| Crystal | Symmetry | Theory | Bulk modulus B [GPa] | experimental value |
|---|---|---|---|---|
| KTaSe2 | P63/mmc, #194 | r2SCAN+rVV10 | 70 | - |
| Cu2Hg2Cd2In2SnS9 | P1, #1 | r2SCAN+rVV10 | 58 | - |
| LaPd4Ag | Cmmm, #65 | r²SCAN | 127 | - |
| LiCu2Si3P3S3 | P31 | r2SCAN+rVV10 | 85 | - |
| NaCl-type samarium bismuthide | - | r²SCAN | 57 | bulk modulus = 68 GPa (synchrotron powder XRD under pressure at room temperature) |
| Al4Si | R-3m, #166 | r²SCAN | 92 | - |
| V2Cr2C3 | Cmcm, #63 | r²SCAN | 249 | - |
| Ba3Dy2Ag2O5Te2 | I4/mmm, #139 | r2SCAN+rVV10 | 77 | - |
| Be3SiAs2Se2 | Pmc21, #26 | r2SCAN+rVV10 | 83 | - |
| perovskite lutetium chromite | - | r2SCAN+U | 214 | - |
| Na2PbNiO4 | P2/m, #10 | r2SCAN+U | 103 | - |
| Na5Sb | Pmmn, #59 | r²SCAN | 12 | - |
| DyCu4In3O8 | R-3m, #166 | r2SCAN+U | 134 | - |
| MnTaNbO6 | P21212, #18 | r2SCAN+U | 150 | - |
| AgPa3N4S2 | R3m | r²SCAN | 132 | - |
| Sr2OsC2 | Pnma | PBEsol | 54 | - |
| Cu3Al2 | P-3m1 | r²SCAN | 125 | - |
| RuOs | Pmma, #51 | r²SCAN | 385 | - |
| ZrGeTe | P4/nmm | r²SCAN | 40 | - |
| Li8TaNb7O24 | R3 | r²SCAN | 119 | - |
| K6Ta3Nb3O12(BO3)4 | Pmc21, #26 | r²SCAN | 147 | - |
| LaAsF | Cmce | r²SCAN | 75 | - |
| KPtBi | P-6m2, #187 | r2SCAN+rVV10 | 38 | - |
| NbPTe | Immm, #71 | r2SCAN+rVV10 | 92 | - |
| AlMoF6 | P21/c, #14 | r2SCAN+U+rVV10 | 41 | - |
| NaLa2FeO6 | P21/c, #14 | r2SCAN+U | 109 | - |
| YAsO3 | C2/c, #15 | r2SCAN+rVV10 | 107 | - |
| Hf3Ti2NbN6 | Cm | r²SCAN | 271 | - |
| TaZn3 | Pm-3m, #221 | r²SCAN | 146 | - |
| MgPtF6 | R-3, #148 | r²SCAN | 37 | - |
| Cu2SnS4 | R-3m, #166 | r²SCAN | 78 | - |
| InSb2Se4Cl | C2/m | r2SCAN+rVV10 | 30 | - |